First-principles data

Crystal; Symmetry; Theory; Hubbard-I f-ion valence; VB → f electron transfer energy in the Hubbard-I limit [eV]
Ba2TmNbO6; Fm-3m; the Hubbard-I limit (on PBEsol, with multiplets scaled to measurement); 3; 5.5
PrSbTe; P4/nmm; the Hubbard-I limit (on PBEsol, with multiplets scaled to measurement); 3; 2.9
Rh2Nd3Ge2; Pbcm; the Hubbard-I limit (on PBEsol, with multiplets scaled to measurement); 3; 2.2
PrY3Zn2; P4/mmm; the Hubbard-I limit (on PBEsol, with multiplets scaled to measurement); 3; 2.2